Calculations on a dilute Hf impurity in InNTi2 MAX phase with r2SCAN yield an E_sol(Hf) of -0.58 eV, a ΔH_sol(Hf) at saturation of 0.17 eV and a change in crystal volume on incorporating a single hafnium impurity of 5.2 Å^3.
Calculations on the (131) surface of Ti6ON5 (C2/m) with r2SCAN+rVV10 yield an electron work function of 2.65 eV.
Calculations on BiSSbTe2 (R3m, rhombohedral) with HSE06+D3 yield a V/N of 28.6 Å^3/atom.
With r2SCAN, we obtain for the (101) surface of LiCu3 (I4/mmm) a surface energy per unit area of 1.33 J/m².
Calculations on orthorhombic palladium disulfide with r2SCAN yield a ΔHf of -0.34 eV/atom. Measurements on it find a formation enthalpy of -81 kJ/mol (298 K, thermochemical tables).
With r2SCAN, we obtain for Ag3Au2Sn (R32, rhombohedral) a ΔHf of -0.03 eV/atom.
With r2SCAN+rVV10, we obtain for the CdSnTe4Tl2 (100) surface (I-42m, tetragonal) a VBM depth below vacuum of 5.49 eV.
With r2SCAN, we obtain for the Ag2GeHgS4 (100) surface (Pna2_1, orthorhombic) (remark: on (100), next to Hg and S) an energy barrier for dissociating gaseous H2 on the surface (r²SCAN) of 1.131 eV, a final-state energy for H2 dissociation onto adjacent sites (r2SCAN) of 0.42 eV and a DFT-r2SCAN transition-state energy for bond cleavage in H2 of 1.13 eV.
With HSE06, we obtain for olivine-type CaGaO4Y a computed minimum direct band gap of 5.38 eV.
Calculations on Mn3Pd5Sn2 (R-3m, rhombohedral) with r2SCAN yield a D_calc of 9.66 g/cc, an energy relative to competing phases of 17 meV/atom, a cohesion energy of 4.19 eV/atom and an electronic DOS g(EF) of 0.41 per eV per atom.
With r2SCAN, we obtain for MnBe2Si (R3m) an average vacancy-set energy of 0.24 eV.
Calculations on CaCu6Ge2 (I4/mmm, tetragonal) with r2SCAN+rVV10 yield an incompressibility of 111 GPa.